How well do first-principles methods describe IrAs3 (Im-3)?

Volume. Calculations give 20.1 Å³/atom with RPBE, 19.46 Å³/atom with optB86b-vdW, 19.9 Å³/atom with PET-OMat-S (machine-learned potential), 20 Å³/atom with B3LYP, 18.74 Å³/atom with LDA, 19.02 Å³/atom with PBE0, 19.54 Å³/atom with rev-vdW-DF2, 19.76 Å³/atom with PBE, 19.13 Å³/atom with revTPSS, 19 Å³/atom with AM05, 19.29 Å³/atom with r2SCAN, 19.2 Å³/atom with vdW-DF-cx, 19.03 Å³/atom with HSE06 and 19.08 Å³/atom with PBEsol. In the lab it is 18.97 Å³/atom (diffraction).

Lattice thermal conductivity at 300 K. Calculations give 24.7 W/(m K) with Boltzmann equation in r2SCAN. Measurements give 9 W/(m K) (thermal conductivity, skutterudite, 300 K).